Crystal, Symmetry, Functional, Bulk modulus [GPa], lab value
In2GaAl2P5, R3m, GFN1-xTB (tight binding), 70, -
HfIr3, Pm-3m, r2SCAN+rVV10, 311, bulk modulus 297.9 GPa (sound velocity)